formula	symmetry	system	theory	remark	result	expt.
MoWN2	P3m1	+1% biaxial strain in the (10-10) plane	revPBE	doubtful	mean Fermi velocity 3.459 10⁵ m/s	-
Ni2Pd	P-3m1	-	PBEsol	-	mean Fermi velocity 2.569 10⁵ m/s; spin polarisation near the Fermi level -76.54 %; shear modulus (Hill average) 88.71 GPa; Young's modulus (Hill average) 233.6 GPa; elastic constant C11 348.5 GPa; elastic constant C12 155.6 GPa	-
NbTiSi2	Cmmm	on the lattice of HfTiSi2	LDA	doubtful	mean Fermi velocity 4.039 10⁵ m/s	-
InBP2	P-6m2	-	LDA	-	mean Fermi velocity 3.320 10⁵ m/s	-
Al2CuAg	P4mm	on the lattice of AgCuIn2	rev-vdW-DF2	doubtful	mean Fermi velocity 9.211 10⁵ m/s	-
PdCdLi2	Fm-3m	-	r2SCAN	doubtful	mean Fermi velocity 9.176 10⁵ m/s	-
TaSiCSn	Pmm2	-	PBEsol	doubtful	mean Fermi velocity 3.163 10⁵ m/s	-
ZrSSe	R3m	-	PBE	-	mean Fermi velocity 1.804 10⁵ m/s	-
Ga2AsBi	P-4m2	-	PBEsol	doubtful	mean Fermi velocity 9.422 10⁵ m/s	-
GaInSb2	Cm	-	PBE	doubtful	mean Fermi velocity 8.618 10⁵ m/s	-
Si2CGe	R3m	+3% uniaxial strain along [0001]	LDA	doubtful	mean Fermi velocity 8.620 10⁵ m/s	-
AuIn	P-3m1	-	PBE	doubtful	mean Fermi velocity 8.582 10⁵ m/s	-
PdSe	P63/mmc	+2% uniaxial strain along [0001], other dimensions held	r2SCAN	-	mean Fermi velocity 4.319 10⁵ m/s; energy relative to the unstrained cell 3.667 meV/atom; uniaxial stress, positive in tension 3.170 GPa	-
AuNiPdSn	P3m1	-	PBE	-	mean Fermi velocity 3.972 10⁵ m/s	-
InAg	P3m1	-	r2SCAN	-	mean Fermi velocity 9.958 10⁵ m/s	-
Ag3Ni	Pm-3m	-	LAK	-	mean Fermi velocity 5.279 10⁵ m/s	-
AgBi2	R-3m	-	AM05	doubtful	mean Fermi velocity 11.25 10⁵ m/s	-
Al2Ni	P-3m1	-1.6% uniaxial strain along [0001]	r2SCAN	doubtful	mean Fermi velocity 6.221 10⁵ m/s	-
NiCu2	I4/mmm	-	WC	-	mean Fermi velocity 4.374 10⁵ m/s	-
L12 Cu3Au	Pm-3m	on the lattice of PdCu3	r2SCAN	doubtful	mean Fermi velocity 8.844 10⁵ m/s	-
SnAu2Cd	F-43m	on the lattice of CdZn2Sn	PBEsol	-	mean Fermi velocity 11.38 10⁵ m/s	-
EuGe2	P6/mmm	-	PBEsol	-	mean Fermi velocity 3.486 10⁵ m/s; largest spin moment on one atom 6.642 μB	-
hexagonal close-packed La	-	-	AM05	-	mean Fermi velocity 3.493 10⁵ m/s	-
SnGe	C2/m	+3% biaxial strain in the (010) plane	rSCAN	doubtful	mean Fermi velocity 10.02 10⁵ m/s	-
Sn3In	Fm-3m	+0.8% uniaxial strain along [111]	PBEsol	doubtful	mean Fermi velocity 10.59 10⁵ m/s	-
Te	Pm-3m	-2.4% biaxial strain in the (001) plane	PBEsol	-	mean Fermi velocity 15.91 10⁵ m/s; mean in-plane stress, positive in tension -2.991 GPa	-
Sn3Na	Pm-3m	+2.4% uniaxial strain along [001], other dimensions held	PW91	doubtful	mean Fermi velocity 6.863 10⁵ m/s	-
AlP2	P6/mmm	-	r2SCAN	-	mean Fermi velocity 11.89 10⁵ m/s	-
HfN	P63/mmc	-	r2SCAN	doubtful	mean Fermi velocity 5.152 10⁵ m/s	-
PbLi	P-6m2	-	PBEsol	doubtful	mean Fermi velocity 11.19 10⁵ m/s	-
FePd	R-3m	on the lattice of NiFe	PBE	-	mean Fermi velocity 4.544 10⁵ m/s; largest spin moment on one atom 2.659 μB	unstrained FePd (P4/mmm): ordered moment = 3.01 μB (for Fe, extrapolated from room temperature to 0 K, by neutron diffraction)
nickeline (NiAs)	-	at 5 GPa	LDA	doubtful	mean Fermi velocity 5.744 10⁵ m/s	-